Calculated properties

Q: What does TPSS give for a neutral Ge-on-S antisite (Ge(S)) in a sheet of germanium(II) sulfide (32-atom cell, S-rich) (remark: doubtful: it includes the strain energy of another functional's geometry)?
A: The ΔE_f is 2.77 eV.

Q: What does PBE give for CaMg2N2 (P-3m1)?
A: The average electronic part of the relative permittivity is 5.841, the mean long-wavelength refractive index is 2.417 and the optical anisotropy Δn (n_e − n_o) is 0.109.

Task: estimate the PBEsol result for In2NbVO6 (R-3).
Answer: mean atomic volume 11.6 Å^3/atom

Q: What does PBEsol give for the L12 NbRu₃(111) surface (Pm3̄m) (11.2 Å film)?
A: The workfunction is 4.77 eV.

Q: What does PBE give for Mn₃Au₃Sn₂ (Amm2)?
A: The net spin moment is 1.43 μB/atom.

Q: What does r²SCAN+rVV10 give for BaThBr₆ (Pmma)?
A: The calculated largest gap near E_F is 2.836 eV and the calculated HOMO-LUMO gap is 2.836 eV.

Task: estimate the EAM (force field) result for CoNi2Al2 (Imm2) (remark: doubtful: it relaxed to a cell whose proportions differ from the given one's by over 8%; without LO-TO splitting).
Answer: top zone-centre optical mode 439 cm^-1

Task: estimate the PET-MAD-S 1.6 (machine-learned potential) result for Y₂Ga₄ScAlN₈ (P3m1) (remark: doubtful: the cell and its end members may not have kept one structure).
Answer: mixing enthalpy with respect to P3m1 YGa₂AlN₄ and P3m1 YGa₂ScN₄ 6.541 meV per atom

Q: What does rev-vdW-DF2 give for Ge2Sb4Se3Te5 (Cm)?
A: The formation energy is -0.15 eV per atom.

Q: What does r2SCAN give for MgZnSc4S8 (F-43m)?
A: The formation energy is -1.96 eV per atom.

Q: What does PET-MAD-S 1.6 (machine-learned potential) give for a neutral vacancy on the Cd sublattice (V(Cd)) in Cd₂NF (R3̄m) (28-atom cell, from the pure elements)?
A: The ΔE_f is 1.45 eV.

Q: What does PET-OMat-S (machine-learned potential) give for a neutral vacancy on the As sublattice (V(As)) (site 1 of 4) in GaAl₅As₆ (Pmm2) (24-atom cell, from the pure elements)?
A: The ΔE_f is 3.69 eV.

Task: estimate the HSE06@PBE result for a two-dimensional (2D) nanosheet of In₂SeS (R3m) (2 layers).
Answer: calculated E_g (direct) 1.908 eV

Task: estimate the MACE-MPA-0 (machine-learned potential) result for a neutral vacancy on the O sublattice (V(O)) in cuprite red copper oxide (48-atom cell, O-rich).
Answer: ΔE_f 2.29 eV

Task: estimate the PBE result for the (001) surface of SnF2 (P41212) (6.3 Å film).
Answer: surface energy γ 0.31 J/m^2

Q: What does PBE give for Li2PdAl (F-43m)?
A: The mean density of states in a window of roughly ±0.4 eV centred on E_F is 0.383 states/eV per atom.

Task: estimate the MS2 result for neutral Cu in an interstitial position (Cuᵢ) in WSiC₂ (P3m1) (36-atom cell, from the pure elements) (remark: doubtful: it includes the strain energy of another functional's geometry).
Answer: ΔE_f 3.70 eV

Q: What does SCAN give for a neutral vanadium-on-Ta antisite in TaNbVN₃ (P3m1) (24-atom cell)?
A: The mean density of states in a window of roughly ±0.4 eV centred on E_F is 0.124 states/eV per atom.

Task: estimate the PBE result for chalcostibite copper antimony disulphide.
Answer: cell length a 6.134 Å, unit-cell edge length b 3.835 Å and cell length c 14.49 Å
Measurements on CuSbS2 (Pnma) find a = 6.021, b = 3.802, c = 14.501 Å (orthorhombic chalcostibite, powder XRD, on the paper's own axes).

Q: What does PBE give for the hexagonal close-packed aluminium(112̄0) surface (5.7 Å film)?
A: The average nearest-neighbour interatomic distance is 2.723 Å, the film thickness measured between the outermost atomic centers is 4.039 Å and the shortest nearest-neighbor distance is 2.723 Å.

Task: estimate the HSE06@PBE result for the (010) surface of Al2PSb (Cm) (8.3 Å film).
Answer: EA 3.95 eV

Q: What does HSE06@PBE give for the (010) surface of BeHgZnTe3 (Cm) (4.3 Å film)?
A: The calculated E_g (direct) is 2.704 eV.

Task: estimate the HSE06 result for a slab cut parallel to the (001) plane of Rb₂CaH₄ (about 15 Å thick, with Br for the outermost H).
Answer: ionisation energy 6.60 eV

Q: What does PBEsol give for the (110) surface of CuZr2 (I4/mmm) (9.0 Å film)?
A: The surface energy γ is 1.93 J/m^2.